[DD-RSH-CAM] β-CuCNS in P6_3mc, #186, Ca_{Cu} defect, site fraction 1/8 (remark: doubtful): net spin magnetization integrated over the cell = 0.500 μ_B, largest on-site spin moment = 0.022 μ_B
[WC] PdTeI in P4_2/mmc, #131, S_{Te} defect, site fraction 1/8 (remark: doubtful): DOS near EF (about ±0.4 eV) = 0.464 states/eV per atom
[r2SCAN] ZrNbO4 in C2/m, #12, V_{Zr} (q = 0) defect, pure-element reservoirs, 36-atom supercell: formation enthalpy = 3.61 eV
[r2SCAN] Ti5Ru(1 1 0) surface in P4/mmm, #123, 6.4-Å-thick slab: specific surface energy = 1.98 J m-2
[PBEsol] Zr2Sn in I4/mmm: DOS near EF (about ±0.2 eV) = 0.801 states/eV per atom, avg. Fermi velocity vF = 2.869 10⁵ m/s, Voigt–Reuss–Hill shear modulus = 46.81 GPa, E_VRH = 123.1 GPa, C11 = 149.6 GPa, C12 = 116.8 GPa
[SevenNet-0 (machine-learned potential)] Al5PNAsSb2 in Cm, #8: elastic-constant Debye temperature TD = 300.1 K
[LDA] RaPdO2 in Cmcm, #63: computed width of the largest electronic gap close to EF = 0.707 eV, computed E_gap (HOMO-LUMO) = 0.707 eV
[LAK] W2Mo3Se10, sheet: electron affinity = 3.72 eV
[PBEsol] pyrochlore In2Ir2O7: lattice parameter a = 10.01 angstrom, ρ_calc = 9.619 g/cc, mean NN distance = 2.020 angstrom, mean bond length at the In site for 8-fold coordination = 2.355 angstrom; vs measured: a = 9.988 Å (295 K, powder X-ray diffraction)
[mTASK] Li2BaTiO4 in I-42m, neutral Ti vacancy, 32-atom cell: net spin magnetization integrated over the cell = 4 μ_B, largest on-site spin moment = 0.725 μ_B
[PBEsol] TiPt2, (010) film, about 8 Å thick: computed E_gap = 0.00 eV
[PBEsol+U] Li3UO4(1 0 0) surface in I4/mmm, #139, 4.4-Å-thick slab: specific surface energy = 0.64 J m-2
[r2SCAN] PdNi3GeSi in P3m1, #156: DOS near EF (about ±0.2 eV) = 0.533 states/eV per atom
[PBEsol] SnSi10C in Pm, #6, V_{Si} (q = 0) defect (site 7 of 10), pure-element reservoirs, 48-atom supercell: formation enthalpy = 3.15 eV
[r2SCAN] B5N4As in Imm2, #44, Al_{B} defect (next to 3 N), site fraction 1/25 (remark: doubtful: the cell isn't fully relaxed): DOS near EF (about ±0.4 eV) = 0.013 states/eV per atom
[HSE06] Ga2Al3PAs4(11-20) surface in R3m, #160, 6.0-Å-thick slab: ionization energy = 5.76 eV